{"compound": "Si4Ge2CSn", "space_group": "P3m1", "method": "GFN1-xTB (tight binding)", "mean atomic volume [Å³ per atom]": 20}
{"compound": "ZB gallium(III) arsenide", "method": "LDA", "mean atomic volume [Å³ per atom]": 22, "experiment": "volume 22.59 Å³/atom (diffraction)"}
{"compound": "ordered W0.5Mo0.5InAs", "space_group": "C2/m, #12", "method": "PET-OMat-S (machine-learned potential)", "mean atomic volume [Å³ per atom]": 18}
{"compound": "fluorite-type SrCl2", "space_group": "Fm-3m", "method": "PBEsol", "mean atomic volume [Å³ per atom]": 28, "experiment": "volume 28.23 Å³/atom (diffraction)"}
{"compound": "Si4GeSn3", "space_group": "Pm", "method": "GFN1-xTB (tight binding)", "mean atomic volume [Å³ per atom]": 25}
{"compound": "vanadia", "space_group": "Pmmn, #59", "method": "PET-OMAD-S (machine-learned potential)", "remark": "doubtful: it relaxed to a cell whose proportions differ from the given one's by over 8%", "mean atomic volume [Å³ per atom]": 13, "experiment": "volume 12.91 Å³/atom (diffraction)"}
{"compound": "BiNaSeTe", "space_group": "R3m, #160", "method": "SevenNet-0 (machine-learned potential)", "mean atomic volume [Å³ per atom]": 31}
{"compound": "AlB2-type scandium diboride", "space_group": "P6/mmm, #191", "method": "PBEsol", "mean atomic volume [Å³ per atom]": 10, "experiment": "volume 10.08 Å³/atom (diffraction)"}